Simulation summary

At the rev-vdW-DF2 level, PtTa2Te6 (space group P-1, No. 2) (remark: doubtful: it relaxed to a cell whose proportions differ from the given one's by over 8%) shows a DOS within ~0.2 eV of EF of 0.433 states/eV per atom.
According to HISS+SOC, ZrPdGe (space group P63mc, No. 186) has a DOS within ~0.2 eV of EF of 0.216 states/eV per atom and a structural energy difference relative to the Pnma form of 90.45 meV/atom.
According to PBEsol, HfPd2In (space group P4/mmm, No. 123) (uniaxially strained by +1.5% along [100]) has a DOS within ~0.2 eV of EF of 0.508 states/eV per atom, a Fermi velocity averaged over the Fermi surface of 4.099 10⁵ m/s, a strain energy Es of 1.084 meV/atom and a σ (uniaxial, tension positive) of 1.082 GPa.
According to PBEsol, BiNiO3 (space group Imma, No. 74) has a DOS within ~0.2 eV of EF of 0.424 states/eV per atom, a spin polarization near EF of -11.08 % and a maximum spin magnetic moment on a single atom of 0.298 μ_B. When BiNiO3 (P-1) is measured, the ordered moment is 1.76 μB (for Ni, 5 K, neutron powder diffraction).
According to HSE12s, TiIr2Ga (space group I4/mmm) (-3% uniaxial strain along [001]) has a DOS within ~0.2 eV of EF of 0.190 states/eV per atom, a Fermi velocity averaged over the Fermi surface of 8.665 10⁵ m/s, a strain energy Es of 12.59 meV/atom and a σ (uniaxial, tension positive) of -9.466 GPa.
According to optPBE-vdW, TaMo8 (space group I4/mmm, No. 139) (+1.5% biaxial strain parallel to (100), zero out-of-plane strain) has a DOS within ~0.2 eV of EF of 0.592 states/eV per atom, a strain energy Es of 12.27 meV/atom and a ⟨σ∥⟩ (tension positive) of 8.208 GPa.
At the v2-sregTM level, MgZnIn2 (space group R-3m) (on the lattice of AgZnIn2) (remark: doubtful: the k-mesh, or the interpolation on it, may be too coarse) shows a DOS within ~0.2 eV of EF of 0.307 states/eV per atom.
At the r2SCAN level, Al3NiS6 (space group R-3, No. 148) (in the V3NiS6 lattice) shows a DOS within ~0.2 eV of EF of 0.339 states/eV per atom, a spin polarization near EF of 89.65 % and a maximum spin magnetic moment on a single atom of 0.953 μ_B.